Within r²SCAN, the NaCu₃Sb₂(001) surface (C2/m) is found to have a work function Φ of 3.5 eV. Within r²SCAN+rVV10, the ordered PbTe₀.₂S₀.₈(101̄7) surface (R3̄m) is found to have an E_surf of 0.4 J/m2. Within r²SCAN, the neutral point defect V_N in β-Ge₃N₄ is found to have a vacancy-induced change in total magnetic moment of 1 μ_B. Within the study of doping limits (r²SCAN, against HSE06's band edges), NaCuO2 (C2/m) is found to have an E_C − E_F at the n-type doping limit of -1.19 eV and a p-type Fermi-level pinning energy above the valence-band maximum of 0.27 eV. Within r²SCAN, Zn₂SiTe₄ (I4̄) is found to have a shear elastic modulus of 23 GPa and an elastic modulus (E) of 56 GPa. Within HSE, ordered Ge₀.₁₂₅Si₀.₈₇₅ (P4̄3m) is found to have a mean atomic volume of 20 Å3/atom. Within r²SCAN, the ZrTaOs(101) surface (Imma) is found to have a work function Φ of 3.1 eV. B2 YIr (Pm3̄m) was studied in r²SCAN, where its formation energy per atom equals -0.9 eV atom⁻¹. As measured, it has a formation enthalpy of -132 kJ/mol (powder, direct synthesis calorimetry at 1473 K). Within r²SCAN, the AgZn₃GaS₅(051) surface (C222₁) is found to have an E_surf of 0.6 J/m2. Within r²SCAN, at 300 K with vibrations, HfTaC₂ (R3̄m) is found to have a mean atomic volume at T = 300 K (r²SCAN, lattice vibrations included) of 11.82 Å3/atom. Mg₈Ga₁₆OTe₁₅Se₁₆ (P1) was studied in HSEsol, where its calculated energy band gap equals 2.2 eV. The (20-1) surface of Ag2HgGeTe2Se2 (C2) was studied in r²SCAN+rVV10 (remark: perhaps lowered by a distortion), where its E_surf equals 0.4 J/m2. Within r²SCAN+rVV10, against HSE06's band edges, the point defect As_Se in MoRe₂Se₄ (P1) is found to have a trap depth of the deepest defect level, relative to the nearest band edge of 0.49 eV, an acceptor level above the VBM of 0.49 eV, a classical carrier capture barrier ΔE_b of 4.32 eV and an acceptor-related photoluminescence band maximum ħω_max of 1.09 eV. Within r²SCAN+rVV10, Rb2TcI4Br2 (I4/mmm) is found to have a mean atomic volume of 37 Å3/atom. Within GGA-PBEsol, the (021) surface of Al5Ge (Cmmm) is found to have an E_surf of 0.9 J/m2. Within rev-vdW-DF2, MoTeSe (Pnma) is found to have a net magnetic moment μ of 0.0 Bohr magnetons per atom. Ba₃CaTi₄O₁₂ (I4mm) was studied in HSE, where its calculated band gap including spin-orbit coupling equals 3.45 eV. Within r²SCAN+rVV10, Sn₃S₄ (P2₁/c) is found to have a net magnetic moment μ of 0.0 Bohr magnetons per atom. Within r²SCAN+U, BaAg₂MnV₂O₈ (P3̄) is found to have a crystallographic density D_x of 5.43 g cm⁻³ and an energy above the convex hull of competing phases of 8 meV atom⁻¹. Within r²SCAN, the Sr₂Pb(AsO₄)₂(011̄5) surface (R3̄m) is found to have an E_surf of 0.7 J/m2. Within BEEF-vdW, Sc₅Zr₄N₁₀ (C2/m) (compare: mixture) is found to have an E_f (BEEF-vdW) of -1.703 eV atom⁻¹, a Bayesian error estimate for the energy of formation (BEEF-vdW) of 0.247 eV atom⁻¹, a spread of ΔE = E − E(competing-phase mixture) of 9 meV atom⁻¹ and an ensemble fraction with E < E(competing-phase mixture) of 0.00 %. The (11-2) surface of BaSnO2 (C2/c) was studied in r²SCAN, where its E_surf equals 0.3 J/m2. Mg2Ga2SeS4 (P-3m1) was studied in r²SCAN+rVV10, where its crystallographic density D_x equals 3.54 g cm⁻³, its energy above the convex hull of competing phases equals 42 meV atom⁻¹ and its cohesive energy equals 3.91 eV atom⁻¹. InAl₂P₃ (Cc) was studied in HSE, where its calculated lowest direct bandgap equals 2.50 eV. Within band alignment (HSE06, as a correction to r²SCAN+rVV10), the AgCd₂AlTe₄(110) surface (I4̄2m) (remark: about 0.3 eV less on a face of like energy) is found to have a band-edge overpotential for oxygen evolution χ(O₂) at pH 7 (HSE06) of 0.45 eV. the ScPdGa(210) surface (Pnma) was studied in GGA-PBEsol, where its work function Φ equals 3.9 eV. Mg₂ZrCu (P4/mmm) was studied in r²SCAN, where its shear elastic modulus equals 37 GPa and its elastic modulus (E) equals 94 GPa. Within HSE, Ba₄FeTaO₈ (Cmmm) is found to have a calculated energy band gap of 3.2 eV. The (11-3) surface of PbLaSe3 (P21/c) was studied in r²SCAN+rVV10 (remark: perhaps lowered by a distortion), where its E_surf equals 0.2 J/m2. Within r²SCAN+rVV10, LiEu2Mg (P4/mmm) is found to have a mean atomic volume of 32 Å3/atom. Within HSE, KNb₃O₈ (Cmcm) is found to have a calculated lowest direct bandgap of 4.36 eV, a crystallographic density D_x of 4.06 g cm⁻³ and an energy above the convex hull of competing phases of -7 meV atom⁻¹. The (011) surface of BaAl2Te2Se2 (Cccm) was studied in r²SCAN+rVV10, where its E_surf equals 0.3 J/m2.